r²SCAN predicts that rhombohedral HIrS$_2$ in R3m, #160 has a calculated bandgap energy of 1.62 eV.

HSE gives monoclinic Ba$_2$Ca$_4$Sr$_3$Mg$_3$ in C2/m, #12 a calculated bandgap energy of 0.00 eV.

GGA-PBEsol gives tetragonal Ag$_2$Pt$_5$Cu in I4/mmm, #139 a calculated bandgap energy of 0.00 eV.

r2SCAN+rVV10 predicts that orthorhombic Co$_2$Al$_2$SiGe in Imma, #74 has a calculated bandgap energy of 0.00 eV.

HSE12 gives Hg3ZnTe4 in Amm2 a calculated bandgap energy of 0.63 eV.

HISS predicts that Al5N2P3 in R3m (-2.4% uniaxial strain along [11-20]) has a calculated bandgap energy of 0.91 eV.

r2SCAN0 predicts that InGaZnO4 in R3m has a calculated bandgap energy of 4.02 eV. In the lab, InGaZnO4 (R-3m) shows a band gap of 3.27 eV (powder, optical gap).

r2SCAN+SOC gives tetragonal NbW$_4$ in I4/m, #87 a calculated bandgap energy of 0.00 eV.

BLYP gives Cs3Ag3Sb2 in R-3m a calculated bandgap energy of 1.40 eV.

TM predicts that B3 calcium telluride has a calculated bandgap energy of 2.93 eV. Measurements on CaTe (Fm-3m) find an optical gap of 4.1 eV.

rSCAN gives SnSi7 in P-4m2 (+2.4% biaxial strain in the (001) plane) a calculated bandgap energy of 0.32 eV.

DFT-LDA predicts that hexagonal Mn3Ge in P63/mmc has a calculated bandgap energy of 0.00 eV. In the lab, Mn3Ge (phase not stated) shows a band gap of 0 eV (a metal, no gap).

HSE predicts that orthorhombic K$_3$AgO$_2$ in Ibam, #72 has a calculated bandgap energy of 3.11 eV.

HSE gives trigonal SrCd$_2$O$_3$ in P$\bar{3}$m1, #164 a calculated bandgap energy of 2.01 eV.

DD-r2SCANH gives Mg3BN3 in P4/mmm (-2.4% uniaxial strain along [001]) a calculated bandgap energy of 1.55 eV.

HSE gives hexagonal Y$_3$RuAl$_3$Sn$_2$ in P$\bar{6}$2m, #189 a calculated bandgap energy of 0.00 eV.